Crystal & Space group & System & expt. & Method & Remark & Result \\
\hline
In3SeF7 & - & O substituting for F (site 1 of 3) in a sheet, 1 in 21 & - & SevenNet-0 (machine-learned potential) & - & energy of substitution 1.13 eV \\
Si$_{3}$C$_{4}$ & #44 & - & - & r²SCAN & - & lattice parameter a 2.941 Å; unit-cell parameter b 3.003 Å; lattice parameter c 31.09 Å \\
In$_{3}$Al$_{2}$N$_{3}$P$_{2}$ & #8 & neutral vacancy on the In sublattice (VIn) (site 3 of 3), periodic cell with 30 atoms & - & LDA & doubtful: the moment doesn't fit the electron count, so bands are partly filled on this k-mesh & calculated energy gap between occupied and unoccupied states 0.000 eV \\
(1 0 0)-oriented Mo$_{3}$IrPt$_{2}$ surface & #10 & 9.7 Å thick layer & - & r²SCAN & - & surface energy γ 2.54 J/m^2 \\
Ca$_{6}$VO$_{8}$ & #225 & - & - & SCAN+rVV10 & - & N(E) within ~0.4 eV of E$_{F}$ 0.270 states/eV per atom; spin polarization near the Fermi level 100 %; maximum local spin moment 1.005 μB \\
Cs$_{3}$CoH$_{6}$ & #225 & neutral vacancy on the H sublattice (VH), 30-atom supercell, referenced to the pure elements & - & r²SCAN & - & defect formation energy 1.02 eV \\
MgRhZn & I4/mmm & - & - & LDA & - & N(E) within ~0.2 eV of E$_{F}$ 0.435 states/eV per atom \\
CeCuAl & #189 & - & a = 7.176, c = 4.198 Å & PBEsol & - & lattice parameter a 6.834 Å; lattice parameter c 4.218 Å; mass density 6.735 g/cm^3; mean nearest-neighbour (NN) spacing 2.742 Å; shortest interatomic contact 2.651 Å \\
(1 0 0)-oriented Ag$_{2}$In$_{3}$Sn$_{2}$ surface & #12 & 8.3 Å thick layer & - & PBEsol & - & vacuum work function 4.05 eV \\
Hf2Ti2Al3 & Cmmm & neutral Al vacancy, 28-atom cell & - & r²SCAN & - & average outward displacement of the defect's nearest neighbors 0.003 Å; largest host-atom relaxation distance 0.103 Å \\
(1 0 1)-oriented BaCaPb surface & #129 & 8.9 Å thick layer & - & PBEsol & - & surface energy γ 0.78 J/m^2 \\
Rh2Ge & - & (100) film, about 11 Å thick, with Au for the outermost Rh & - & PBEsol & - & vacuum work function 4.62 eV \\
SnSi3 & Pmmn & (100) surface, 10.1 Å film, hydrogen-capped & - & HSE06 & - & VBM depth below vacuum 5.02 eV \\
B$_{4}$P$_{2}$AsSb & #160 & - & - & r²SCAN & - & hole eff. mass (directional harmonic avg.) 0.285 mₑ \\
MoCoGa & F-43m & (110) surface, 9.8 Å film & - & mBEEF & doubtful: it includes the strain energy of another functional's geometry & surface energy γ 2.65 J/m^2 \\
LaYBi$_{2}$ & #166 & - & - & HISS & - & N(E) within ~0.4 eV of E$_{F}$ 0.085 states/eV per atom \\
Pd$_{4}$Si & #43 & Ge replacing Si (GeSi), 25% Ge doping & - & HSE06 & - & N(E) within ~0.4 eV of E$_{F}$ 0.311 states/eV per atom \\
HfRu$_{2}$FeC & #10 & - & - & r²SCAN & - & lattice parameter a 3.834 Å; unit-cell parameter b 4.054 Å; lattice parameter c 4.054 Å \\
Cu$_{4}$Pt$_{4}$Au & #44 & - & - & BEEF-vdW & doubtful: it includes the strain energy of another functional's geometry & ΔH$_{f}$ -0.06 eV per atom \\
Y4Co4Ga & C2/m & neutral Y vacancy (14-fold site), 27-atom cell & - & PBEsol & - & average outward displacement of the defect's nearest neighbors -0.012 Å; largest host-atom relaxation distance 0.210 Å \\
MgBe2Zn2S5 & R3m & - & - & r²SCAN & - & lattice parameter a 3.695 Å; lattice parameter c 45.89 Å \\
(0001)-oriented Na$_{3}$Bi surface & #165 & 14.4 Å thick layer & - & HSE12s+SOC & - & VBM depth below vacuum 2.68 eV \\
(10$\bar{1}$0)-oriented Ti$_{2}$SnO$_{6}$ surface & #162 & 13.0 Å thick layer & - & LDA & - & VBM depth below vacuum 6.77 eV \\
Mn$_{2}$GeI$_{6}$ & - & neutral Mn-on-Ge antisite (MnGe) in a sheet, 36-atom supercell, referenced to the pure elements & - & r²SCAN & not the ground state & defect formation energy -1.60 eV \\
(1 1 0)-oriented Rh$_{2}$CoSe$_{6}$ surface & #12 & 7.2 Å thick layer & - & HSE06 & - & calculated band gap 0.00 eV \\
NbS & P-3m1 & Sn substituting for Nb, 1 in 18 & - & r²SCAN+D3(BJ)-ATM+SOC & - & N(E) within ~0.4 eV of E$_{F}$ 0.557 states/eV per atom \\
PbAt$_{2}$ & #166 & freestanding sheet, 3L & - & r²SCAN+rVV10+SOC & - & VBM depth below vacuum 5.08 eV \\
(1 1 0)-oriented NaO surface & #64 & 8.6 Å thick layer & - & PBEsol & - & surface energy γ 0.56 J/m^2 \\
NaAuSe2 & P21/c & (010) surface, 12.5 Å film & - & HSE12s+SOC & - & calculated band gap 0.67 eV \\
(1 0 1)-oriented Ru$_{2}$PtGa$_{3}$ surface & #123 & 8.6 Å thick layer & - & r²SCAN & - & N(E) within ~0.2 eV of E$_{F}$ 0.515 states/eV per atom \\
YScGe$_{2}$O$_{7}$ & #5 & neutral vacancy on the O sublattice (VO) (site 3 of 4), periodic cell with 33 atoms & - & DSH & - & calculated width of the largest electronic gap close to E$_{F}$ 5.870 eV; calculated energy gap between occupied and unoccupied states 5.870 eV \\
Nb2Pt & I4/mcm & (101) surface, 6.0 Å film & - & HISS & doubtful: it includes the strain energy of another functional's geometry & surface energy γ 2.73 J/m^2 \\